Computed values

In experiments on unstrained Zn2Cu2Ca3P4 (P-3m1), the volume is 18.71 Å³/atom (diffraction). PET-MAD-S 1.6 (machine-learned potential) gives Zn2Cu2Ca3P4 (#164) ([0001] axis strained uniaxially by -3%) a volume of 18 Å3/atom. r²SCAN gives InZnY2 (#139) a volume of 25 Å3/atom. PET-MAD-S 1.6 (machine-learned potential) predicts that calcium hexafluorozirconate (#67) has a volume of 13 Å3/atom. r²SCAN predicts that C2GeSi5 (#25) has a volume of 15 Å3/atom. r²SCAN gives Al2NbHf3 (#12) a volume of 19 Å3/atom. GGA-PBEsol predicts that InTi3 (#221) has a volume of 17 Å3/atom. Experiment gives WO2 (P21/c) a volume of 11.09 Å³/atom (diffraction). WC predicts that tungsten dioxide (#225) has a volume of 10 Å3/atom. MACE-MPA-0 (machine-learned potential) predicts that barium orthogermanate (#139) ([001] axis strained uniaxially by +2%) has a volume of 16 Å3/atom. When Cu3Se2 (P-421m) is measured, the volume is 17.56 Å³/atom (diffraction). MACE-MPA-0 (machine-learned potential) gives Cu3Se2 (R32) a volume of 17 Å3/atom. PET-OMat-S+D3(BJ) (machine-learned potential) gives KRb2CsS2 (#115) a volume of 38 Å3/atom. HSE predicts that AuCuDy2 (#225) has a volume of 22 Å3/atom. HSE gives TiCu7 (Fm-3m) (remark: doubtful) a volume of 13 Å3/atom. HSE gives Cd2Ge2BiAs3 (#5) a volume of 27 Å3/atom. r2SCAN+rVV10 predicts that In2AlBAs4 (Amm2) (+0.75% biaxial strain in the (001) plane) has a volume of 23 Å3/atom. rev-vdW-DF2 gives SiTe (F-43m) a volume of 35 Å3/atom. r2SCAN+SOC gives SiGe7 (#115) a volume of 22 Å3/atom. CHGNet 0.3.0 (machine-learned potential) predicts that CuLiNaPS4 (#82) (+1.6% equibiaxial strain in (001)) has a volume of 20 Å3/atom. PET-OMAD-S (machine-learned potential) predicts that AlBN2 (#31) (+1% equibiaxial strain in (100)) has a volume of 8 Å3/atom. BEEF-vdW gives WCrV (#42) a volume of 14 Å3/atom. r²SCAN predicts that Cu3Au-type Pt3Ni has a volume of 14 Å3/atom. GGA-PBEsol predicts that InScN2 (#59) has a volume of 12 Å3/atom. HISS gives Ga2Zn2VZrHf2 (#21) a volume of 17 Å3/atom. WC predicts that AuAsTe4 (#12) ([100] axis strained uniaxially by +1.5%) has a volume of 27 Å3/atom. r2SCAN+D3(BJ) gives CH3Cl (#36) (at 6 gigapascals) a volume of 9 Å3/atom.